We ran hybrid DFT (HSE06) on monoclinic Sc2NiPdSb2 (space group Pm, monoclinic) and found that its calculated least direct gap is 0.34 eV, its calculated band gap with spin-orbit coupling is 0.19 eV and its calculated least direct gap with spin-orbit coupling is 0.29 eV.
We ran hybrid DFT (HSE06) on tetragonal Hg2GeTe4 (space group I-4, tetragonal) and found that its calculated least direct gap is 0.79 eV, its calculated band gap with spin-orbit coupling is 0.49 eV and its calculated least direct gap with spin-orbit coupling is 0.49 eV. Measurements on Hg2GeTe4 (I-4) find a band gap of 0.4 eV (polycrystal, Goldsmid-Sharp estimate from the measured Seebeck maximum).
We ran hybrid DFT (HSE06) on LaAlO3 (space group P-1) and found that its calculated least direct gap is 6.02 eV and its calculated band gap with spin-orbit coupling is 6.02 eV. When LaAlO3 (perovskite, R-3c) is measured, the band gap is 5.6 eV. When LaAlO3 (rhombohedral perovskite, R-3c) is measured, the band gap is 5.5 eV (single crystal, 300 K, VUV optical absorption).
When EuCu3Fe4O12 (space group Im-3) is calculated with hybrid DFT (HSE06), the calculated least direct gap is 2.00 eV. Experimentally, EuCu3Fe4O12 (Im-3) has a band gap of 0.12 eV (A-site ordered quadruple perovskite, low-temperature antiferromagnetic insulator, ceramic, infrared reflectivity).
When monoclinic K3TlBi2S6 (space group C2/m, monoclinic) is calculated with hybrid DFT (HSE06), the calculated least direct gap is 2.08 eV, the calculated band gap with spin-orbit coupling is 1.82 eV and the calculated least direct gap with spin-orbit coupling is 2.06 eV.
When tetragonal Ba2OTe (space group P4/nmm, tetragonal) is calculated with hybrid DFT (HSE06), the calculated least direct gap is 2.61 eV, the calculated band gap with spin-orbit coupling is 2.37 eV and the calculated least direct gap with spin-orbit coupling is 2.37 eV. Measurements on it find a band gap of 2.93 eV (single crystal, optical absorption edge) and an optical gap of 3.0 eV (approximate value).
We ran r2SCAN+rVV10 on triclinic C9H6N6 (space group P-1, triclinic) and found that its calculated least direct gap is 3.57 eV.
We ran hybrid DFT (HSE06) on triclinic NiMn2O4 (nickel manganite) (space group P1, triclinic) and found that its calculated least direct gap is 1.78 eV.
When ZnIn2Te2Se2 (space group C2) is calculated with hybrid DFT (HSE06), the calculated least direct gap is 1.49 eV, the calculated band gap with spin-orbit coupling is 1.34 eV and the calculated least direct gap with spin-orbit coupling is 1.34 eV.
When trigonal KLiTcBr6 (space group P-31c, trigonal) is calculated with hybrid DFT (HSE06), the calculated least direct gap is 2.87 eV.
When tetragonal LiNd5S8 (space group I-4, tetragonal) is calculated with hybrid DFT (HSE06) (remark: 4f levels left out), the calculated least direct gap is 2.69 eV.
When monoclinic Ba2WF8 (space group C2/m, monoclinic) is calculated with hybrid DFT (HSE06), the calculated least direct gap is 2.16 eV.
When tetragonal Cu2MnO4 (space group I41/amd, tetragonal) is calculated with r2SCAN+U, the calculated least direct gap is 0.40 eV.
We ran hybrid DFT (HSE06) on triclinic FrHfCl14 (space group P1, triclinic) and found that its calculated least direct gap is 0.07 eV.
When monoclinic RaSr(O2)2 (space group C2/m, monoclinic) is calculated with DFT (r2SCAN), the calculated least direct gap is 3.40 eV and the calculated band gap with spin-orbit coupling is 3.12 eV.
We ran r2SCAN+rVV10 on monoclinic Rb2Y2PaS6 (space group C2/m, monoclinic) and found that its calculated least direct gap is 0.71 eV and its calculated band gap with spin-orbit coupling is 0.54 eV.